Simulation summary

Crystal, Space group, Case, observed, Functional, Remark, Result
CuSe2, Pa-3, -, "Debye temperature = 250 K (calorimetric, low-temperature specific heat)", GGA-PBEsol, -, Poisson's ratio (Hill average) 0.327; longitudinal speed of sound in a polycrystal 4.255 km/s; transverse speed of sound in a polycrystal 2.156 km/s; elastic Debye temperature 272.5 K
wurtzite ZnO, P63mc, +1.5% uniaxial strain along [0001], "unstrained ZnO (P63mc): Young's modulus = 123.6 GPa (single crystal, 298 K), C12 = 121.1 GPa (single crystal, 300 K), C13 = 105.1 GPa (single crystal); unstrained ZnO (zincite, P63mc): shear modulus = 44.2 GPa (polycrystal, 298 K, 99% dense, ultrasonic interferometry), C11 = 209 GPa (single crystal, 298 K)", GGA-PBEsol, -, shear modulus (Hill average) 40.37 GPa; Young's modulus (Hill average) 110.7 GPa; elastic constant C11 198.0 GPa; elastic constant C12 120.4 GPa; elastic constant C13 106.8 GPa
In, I4/mmm, at 4 GPa, In (I4/mmm) at ambient pressure: volume = 26.14 Å³/atom (diffraction), DFT-LDA, -, volume 23 Å³/atom
hexagonal close-packed elemental silver, -, initial structure: hcp, "Ag (Fm-3m): Young's modulus = 78 GPa, longitudinal speed of sound = 3.636 km/s (298 K), transverse speed of sound = 1.59 km/s (293 K, isotropic solid); Ag (fcc, Fm-3m): shear modulus = 28 GPa, Poisson's ratio = 0.37", PET-OMAD-S (machine-learned potential), -, shear modulus (Hill average) 40.87 GPa; Young's modulus (Hill average) 109.6 GPa; energy relative to the fcc structure 6.94 meV/atom; Poisson's ratio (Hill average) 0.341; longitudinal speed of sound in a polycrystal 3.965 km/s; transverse speed of sound in a polycrystal 1.948 km/s
fcc calcium, -, +1% isotropic strain within the (111) plane, unstrained Ca (Fm-3m): resistivity = 3.42 μΩ cm (under normal conditions), GGA-PBEsol, -, resistivity from phonons at 300 K (in the basal plane) 9.048 μΩ cm; electrons' mean free path at 300 K 16.59 nm
A15 V3Pt, Pm-3n, -, -, GGA-PBE, -, density of states within about 0.2 eV of the Fermi level 1.373 states/eV per atom
fluorite cadmium(II) fluoride, -, -, -, r²SCAN, -, hole mass (harmonic mean over directions) 2.745 m_e
trigonal InAuAgSb, "P3m1, No. 156", -, -, PET-OMat-S (machine-learned potential), -, bulk modulus 66 GPa
tetragonal AlZrCSi, "P4/mmm, No. 123", -, -, LDA (VWN), -, density of states within about 0.2 eV of the Fermi level 0.530 states/eV per atom; mean Fermi velocity 5.601 10⁵ m/s
tetragonal TiNb₃, "P4/mmm, No. 123", lattice fixed to that of TiW₃, -, GGA-PBEsol, -, "resistivity times mean free path, ρλ (in the basal plane) 3.757 10⁻¹⁶ Ω m²; resistivity times mean free path, ρλ (along c) 4.625 10⁻¹⁶ Ω m²"
γ-TiAl, P4/mmm, +3% biaxial strain in the (001) plane, -, DFT-LDA, without LO-TO splitting, highest zone-center phonon 320 cm-1
trigonal GaBPSb, "P3m1, No. 156", -, -, MACE-MPA-0 (machine-learned potential), -, formation energy 0.0 eV/atom